TiNb2Fe2Pd in I4mm by MACE-MPA-0 (machine-learned potential) => volume 14.8 Å3/atom
ordered Mg0.5Zn0.5O in R-3m by DFT (r2SCAN) => volume 9.5 Å3/atom
CsLiZrF6 in P312 by SCAN0 => calculated band-gap energy 10.36 eV
Zr2TiPt in P4/mmm by PBEsol+DMFT => largest screened d-shell local moment in the paramagnetic phase 0.272 μ_B, highest instantaneous on-site magnetic moment of the d electrons 1.675 μ_B, effective mass enhancement 1.121
Zn2Hf2BiSb in Imma by HISS => DOS within ~0.4 eV of EF 0.310 states/eV per atom, energy relative to the composition-weighted average of ZnHfBi and ZnHfSb in their P4/nmm forms 5.601 meV per atom
InAlO3 in R3m, +1.5% uniaxial strain along [11-20] by hybrid DFT (HSE06) => calculated min. direct gap 4.103 eV
ordered Hg0.8Zn0.2S in R3m by hybrid DFT (HSE06) => calculated min. direct gap 0.694 eV
In3SbTe2 in Immm, at 0.5 GPa by DFT (LDA) (remark: without LO-TO splitting) => ω_max(Γ) 138 cm⁻¹
tetragonal rutile SnO2, +3.6% shear strain between [001] and [110] by HISS (remark: without LO-TO splitting) => ω_max(Γ) 815 cm⁻¹; vs expt.: unstrained SnO2 (rutile, P42/mnm): highest zone-centre phonon 782 cm⁻¹ (single crystal, B2g, Raman active)
Cs2PbH4 in I4/mmm by RPA@r²SCAN => heat of formation 0.00 eV/atom
ordered Cd0.5Hg0.5S in Cm by DFT (PBEsol) => calculated band-gap energy 0.19 eV
Hf2VAu in P4/mmm by hybrid DFT (HSE06) => lowest zone-center optical phonon frequency (negative if imaginary) 93.38 cm⁻¹
RuSi in Pnma, on the lattice of NiSi by DFT (r2SCAN) => calculated band-gap energy 0.00 eV; vs expt.: unstrained RuSi (P213): band gap 0.31 eV (activated resistivity)
Na2InGaSe4 in I-42m by TPSSh => volume 29.1 Å3/atom
BeCu2 in I4/mmm by DFT (r2SCAN) => ρ × λ parallel to the c axis 8.874 10⁻¹⁶ Ω m²
GaNbO4 in I-4, +2% uniaxial strain along [110] by hybrid DFT (HSE06) => calculated band-gap energy 6.54 eV
Y2Pt2Te in P-6m2 by DFT (PBEsol) => DOS within ~0.2 eV of EF 1.218 states/eV per atom, Drude ħω_p (rms average over x, y and z) 3.035 eV, intraband plasma energy for polarisation parallel to the basal plane 3.102 eV, ħω_p,c 2.897 eV, product of resistivity and electron mean free path, averaged over directions 14.04 10⁻¹⁶ Ω m², basal-plane ρλ 11.81 10⁻¹⁶ Ω m²
InGa3PSb3 in P3m1, +2% uniaxial strain along [0001] by HSE12 => volume 28.3 Å3/atom
Cs2Ba2AsSb in P4mm by TM (remark: doubtful) => directionally averaged hole effective mass (harmonic mean) 0.932 m0
YGaSe3 in P3m1 by rev-vdW-DF2 => arithmetic mean of the Voigt and Reuss shear moduli 18.78 GPa, Young's modulus E in the Hill approximation 47.54 GPa, C11 79.62 GPa, C12 27.67 GPa, C13 16.87 GPa
CaPbHfZrO6 in Cm by r²SCAN+rVV10 => calculated band-gap energy 3.72 eV
SrZn2P2 in I4/mmm by TM (remark: doubtful: the gap is so narrow that the bands may be inverted) => directionally averaged hole effective mass (harmonic mean) 0.304 m0
Mg2ZnN2 in I4/mmm by DFT (r2SCAN) => lowest zone-center optical phonon frequency (negative if imaginary) 164.8 cm⁻¹
Na2GeBr2Cl2 in Cmmm, +1% uniaxial strain along [010] by DFT (r2SCAN) => volume 27.0 Å3/atom
ZrWS2Te2 in P3m1, at 6 GPa by hybrid DFT (HSE06) => DOS within ~0.2 eV of EF 0.276 states/eV per atom
ZrNb2ReS8 in P3m1 by DFT (r2SCAN) => calculated band-gap energy 0.00 eV
HfZrZnAg in P4mm by DFT (PBEsol) => ΘD (elastic) 240.4 K
YNi2In in P63/mmc by DFT (LDA) => DOS within ~0.2 eV of EF 0.681 states/eV per atom
ScPt2Si2 in I4/mmm, on the lattice of ScNi2Si2 by DFT (PBEsol) => lowest zone-center optical phonon frequency (negative if imaginary) 95.71 cm⁻¹
AlPbTe3 in P-31m by SCAN => calculated band-gap energy 0.00 eV
LiSnN in P63mc, on the lattice of LiGeN by mBJ => calculated band-gap energy 0.74 eV
MoPtAl2 in P4/mmm by mTASK => DOS within ~0.2 eV of EF 0.613 states/eV per atom, average band velocity magnitude at EF 3.705 10⁵ m/s